DFT results

1. SrZnO2 (space group R-3m, No. 166), (10-10) biaxial strain, ε∥ = +2%, ε⊥ = 0: r²SCAN+D4 (remark: without LO-TO splitting) highest optical phonon frequency at Γ 741 cm^-1
2. SrMgRh2Ge2 (space group P-3m1), on the lattice of CaMgRh2Ge2: AM05 calculated VBM–CBM gap 0.00 eV
3. HgZn3S3Se (space group R3m, No. 160): r²SCAN+D3(BJ) mean atomic volume 21.5 A^3/atom
4. CrSi2 (space group Fddd, No. 70), ε_biax = +2% in the (001) plane: PET-OMat-S (machine-learned potential) mean atomic volume 12.2 A^3/atom; vs experiment: unstrained CrSi2 (P6422): volume = 12.02 Å³/atom (diffraction)
5. Ba3Rh6Zn2Cd (space group C2/m, No. 12): r2SCAN electronic DOS in a window of about ±0.4 eV centered on the Fermi energy 0.682 states/eV per atom, max. Γ phonon freq. (computed cell) 231.5 cm^-1, ΔH_mix relative to BaRh2Zn (R-3m) and BaRh2Cd (R-3m) 8.316 meV atom⁻¹
6. V2Au (space group C2/m, No. 12), [001] axis strained uniaxially by -0.8%: r2SCAN electronic DOS in a window of about ±0.2 eV centered on the Fermi energy 0.946 states/eV per atom, total energy per atom referenced to zero strain 0.326 meV atom⁻¹, stress along the uniaxial loading direction (positive for tension) -0.817 GPa
7. BeZn3Te4 (space group P-4m2, No. 115), ε_biax = -2.4% in the (100) plane: LDA total energy per atom referenced to zero strain 10.90 meV atom⁻¹, mean biaxial stress (tension positive) -2.787 GPa
8. Pt3Tl (space group Pm-3m): HISS incompressibility 215 GPa
9. Ti2Se (space group P6_3/mmc, No. 194): LAK electronic DOS in a window of about ±0.2 eV centered on the Fermi energy 0.665 states/eV per atom
10. BeO (space group Pm-3n, No. 223), under 10 GPa pressure: Tersoff (force field) softest optical mode frequency at q = 0 (negative if unstable) -152.7 cm^-1
11. Eu2FeH6 (space group Fm-3m), -1% biaxial strain in the (001) plane: N12 highest spin moment of any atom 6.654 Bohr magnetons, total energy per atom referenced to zero strain 1.163 meV atom⁻¹, mean biaxial stress (tension positive) -1.428 GPa
12. Rh2Ga2Sn (space group P-3m1): PET-OMat-S (machine-learned potential) formation energy from the elements -0.45 eV/atom
13. W3TaRh2 (space group Fmm2, No. 42): PET-MAD-S 1.6 (machine-learned potential) softest optical mode frequency at q = 0 (negative if unstable) 87.58 cm^-1
14. Mg2Hg5S7 (space group R3m, No. 160), +4.5% shear deformation between [0001] and [1-100]: PBEsol (remark: without LO-TO splitting) highest optical phonon frequency at Γ 356 cm^-1
15. K2FCl (space group R-3m, No. 166): PBEsol softest optical mode frequency at q = 0 (negative if unstable) 103.3 cm^-1, mean high-frequency relative permittivity 2.267, static refractive index n(0) averaged over directions 1.506, birefringence (ne − no) -0.003
16. Sc3GaO (space group Pm-3m, No. 221): PBEsol incompressibility 114 GPa
17. hexagonal GaS, [0001] axis strained uniaxially by -1.5%: MACE-MPA-0+D3(BJ) (machine-learned potential) mean atomic volume 21.1 A^3/atom; vs experiment: unstrained GaS (P63/mmc): volume = 21.57 Å³/atom (diffraction)
18. AgIrS2 (space group R-3m): r2SCAN mean atomic volume 19.7 A^3/atom
19. K2PtSe2 (space group Immm): PBEsol softest optical mode frequency at q = 0 (negative if unstable) 63.68 cm^-1, mean high-frequency relative permittivity 6.255, static refractive index n(0) averaged over directions 2.501
20. CsRb2KS2 (space group P-4m2): PET-OMat-S+D3(BJ) (machine-learned potential) mean atomic volume 38.5 A^3/atom
21. BiSb3Te4Br4 (space group Cm, No. 8): HSE06+D3(BJ) incompressibility 23 GPa
22. Na2LiP (space group P6_3/mmc, No. 194): vdW-DF3-opt1 formation energy from the elements -0.50 eV/atom
23. YZrCu2Al2 (space group P-6m2, No. 187): HSE06 softest optical mode frequency at q = 0 (negative if unstable) 96.22 cm^-1
24. CaYIr2Ga (space group Imm2, No. 44), +3% shear deformation between [001] and [100]: r2SCAN softest optical mode frequency at q = 0 (negative if unstable) 87.51 cm^-1
25. SrPtPdGa2 (space group I-4m2, No. 119): SOGGA formation energy from the elements -0.73 eV/atom
26. MgScTiCSn (space group Pmmm, No. 47): MACE-MPA-0 (machine-learned potential) mean atomic volume 16.9 A^3/atom
27. Cs2Li4BiSb (space group Pmm2, No. 25): PBEsol+D3(BJ)+SOC incompressibility 19 GPa
28. Cu4Hg2SiGeS8 (space group Pm, No. 6): r2SCAN average electron effective mass 0.14 m_e
29. Sc6CoRu3Ni2 (space group I4mm, No. 107): r2SCAN density 6.538 g/cm3, average nearest-neighbor distance ⟨dNN⟩ 2.720 angstrom, lattice parameter a 4.502 angstrom, c-axis lattice parameter 18.78 angstrom, mean bond length at the Ru site for 14-fold coordination 2.926 angstrom, mean bond length at the Co site for 14-fold coordination 2.921 angstrom
30. InAlN2 (space group R3m), -1.6% biaxial strain in the (10-10) plane: PBEsol softest optical mode frequency at q = 0 (negative if unstable) 133.1 cm^-1, lattice thermal conductivity at 300 K, averaged over x, y and z 84.00 W m⁻¹ K⁻¹, lattice thermal conductivity perpendicular to the c axis at 300 K 93.81 W m⁻¹ K⁻¹, c-axis phonon thermal conductivity κph at T = 300 K 64.39 W m⁻¹ K⁻¹, orientation-averaged phonon thermal conductivity at 300 K for isotopically pure material 84.94 W m⁻¹ K⁻¹
31. GaAlPSb (space group P-4m2): HSE06 (remark: doubtful: it includes the strain energy of another functional's geometry) formation energy from the elements -0.36 eV/atom
32. LaCr2Si2C (space group P4/mmm, No. 123): r2SCAN (remark: without LO-TO splitting) highest optical phonon frequency at Γ 501 cm^-1